Calculated properties

1. C8H6S2 (space group P21/c): r²SCAN+D3(BJ) atomic volume 11 Å3/atom [measured: volume 11.85 Å³/atom (173 K, diffraction)]
2. TiWCo4Ag2 (space group P-4m2): hybrid DFT (HSE06) atomic volume 13 Å3/atom
3. Cd3SbBr3 (space group Pm-3m), (111)-plane biaxial strain: -3.6%: DFT (r2SCAN) atomic volume 28 Å3/atom
4. Sc5Sb4Se (space group I4/m), +0.75% strain applied along the [100] axis: DFT (r2SCAN) atomic volume 25 Å3/atom